Q: What does DFT-HSE06 give for CdHg$_2$S$_3$ (No. 8)?
A: The calculated E$_g$ is 0.97 eV.

Q: What does rev-vdW-DF2 give for SnGe$_3$Te$_4$ (No. 6) (biaxially strained by -1% in the (001) plane)?
A: The lattice parameter a is 4.530 angstrom, the b-axis length is 4.223 angstrom, the unit-cell parameter c is 11.94 angstrom, the density is 6.159 g/cm³, the average nearest-neighbour interatomic distance is 2.815 angstrom and the shortest Sn–neighbor distance in the first coordination shell is 2.993 angstrom.

Q: What does PET-MAD-S 1.6+D3(BJ) (machine-learned potential) give for Y$_3$In$_5$N$_8$ (No. 35) (remark: without LO-TO splitting)?
A: The highest phonon wavenumber at q = 0 (without LO–TO splitting) is 590 1/cm.

Q: What does r2SCAN+D3(BJ) give for Hg$_4$Ga$_4$SSe$_7$ (No. 156) (constrained to the In$_4$Ga$_4$SSe$_7$ lattice)?
A: The density of states N(E) averaged over approximately E$_F$ ± 0.4 eV is 0.414 states/eV per atom.

Task: estimate the DFT-PBE result for CaMn3Te4 (P-3m1) (remark: not the ground state).
Answer: density 5.843 g/cm³, average nearest-neighbour interatomic distance 2.907 angstrom, lattice parameter a 4.238 angstrom, unit-cell parameter c 13.07 angstrom and ⟨d$_{NN}$⟩ (Ca site, 8-fold coordination) 3.266 angstrom

Task: estimate the DFT-PBEsol result for LaRu$_3$Si$_2$ (No. 191) (biaxially strained by +1.5% in the (0001) plane).
Answer: mean atomic volume 16.4 Å3/atom
In experiments on unstrained LaRu3Si2 (P63/m), the volume is 16.55 Å³/atom (diffraction).

Task: estimate the DFT (LDA) result for InGa2P3 (P3m1) (on the lattice of InGa2As3).
Answer: calculated minimum vertical band gap 0.213 eV

Task: estimate the GFN1-xTB (tight binding) result for wurtzite InAs (No. 186) (biaxially strained by +1% in the (0001) plane).
Answer: mean atomic volume 28.4 Å3/atom
In the lab, unstrained InAs (F-43m) shows a volume of 27.79 Å³/atom (diffraction).

Task: estimate the LDA+SOC result for Sn$_5$Ge (No. 8).
Answer: calculated E$_g$ 0.00 eV

Task: estimate the DFT-PBEsol result for TiGeSi (No. 22).
Answer: density of states N(E) averaged over approximately E$_F$ ± 0.2 eV 0.374 states/eV per atom

Task: estimate the DFT-PBEsol result for RbOH (P21/m) (remark: doubtful).
Answer: hole effective mass m$_h$* harmonically averaged over directions 1.871 m₀

Q: What does HSEsol give for Ba$_2$SrSn$_3$O$_9$ (No. 6) (constrained to the Ba$_2$SrTi$_3$O$_9$ lattice)?
A: The calculated minimum vertical band gap is 3.917 eV.

Q: What does DFT-PBE give for MgSiO$_3$ (No. 8)?
A: The mean atomic volume is 10.7 Å3/atom.
Experimentally, MgSiO3 (Pbca) has a volume of 10.42 Å³/atom (diffraction).

Q: What does DFT-PBE give for GeTiO$_3$ (No. 99)?
A: The calculated minimum vertical band gap is 2.660 eV.

Q: What does DFT-PBEsol give for monoclinic LiBO$_2$ (-0.75% uniaxial deformation along [001])?
A: The lattice parameter a is 5.860 angstrom, the b-axis length is 4.369 angstrom, the unit-cell parameter c is 6.357 angstrom, the density is 2.247 g/cm³, the average nearest-neighbour interatomic distance is 1.498 angstrom and the shortest Li–neighbor distance in the first coordination shell is 1.931 angstrom.
In experiments on LiBO2 (monoclinic, infinite BO2 chains, P21/c), a = 5.853, b = 4.346 Å (single crystal, P2_1/c setting, single-crystal XRD, on the paper's own axes). In experiments on unstrained LiBO2 (P21/c), the density is 2.18 g/cm³.

Q: What does DFT-PBE give for B2NP (R3m) (+3% biaxial strain in the (0001) plane)?
A: The mean atomic volume is 9.3 Å3/atom.

Task: estimate the DFT-r2SCAN result for W$_2$IrPt (No. 25) (biaxially strained by -2.25% in the (100) plane).
Answer: lattice parameter a 2.805 angstrom, b-axis length 4.370 angstrom, unit-cell parameter c 4.790 angstrom, density 21.36 g/cm³, average nearest-neighbour interatomic distance 2.705 angstrom and shortest Pt–neighbor distance in the first coordination shell 2.706 angstrom

Q: What does PET-OMat-S (machine-learned potential) give for HfNiPb (F-43m)?
A: The mean atomic volume is 19.9 Å3/atom.

Task: estimate the DFT-PBE result for YGaN$_2$ (No. 156) (biaxially strained by -1.2% in the (0001) plane).
Answer: calculated E$_g$ 1.03 eV

Task: estimate the DFT-r2SCAN result for Sn$_2$Ge$_5$Si (No. 156) (+2.4% [0001]/[11$\bar{2}$0] shear strain).
Answer: density of states N(E) averaged over approximately E$_F$ ± 0.2 eV 0.075 states/eV per atom, energy difference ΔE with respect to the unstrained lattice 1.616 meV per atom and shearing stress (τ) 0.849 GPa

Q: What does Stillinger-Weber (force field) give for a sheet of WMoS4 (-1% uniaxial strain in its plane, at right angles to a shortest lattice vector)?
A: The energy difference ΔE with respect to the unstrained lattice is 0.951 meV per atom and the uniaxial stress (tension positive) is -1.105 N/m.

Q: What does HSE06@PBE give for Na$_2$MgF$_4$ (No. 139)?
A: The calculated minimum vertical band gap is 8.286 eV.

Q: What does DFT-r2SCAN give for NbMoCSi (No. 160) (biaxially strained by -3.6% in the (11$\bar{2}$0) plane)?
A: The strain perpendicular to the (11$\bar{2}$0) plane is 4.856 %.

Task: estimate the GW (G₀W₀@PBE) result for NaLi$_5$Bi$_2$ (No. 156) (constrained to the NaLi$_5$Sb$_2$ lattice).
Answer: calculated minimum vertical band gap 1.323 eV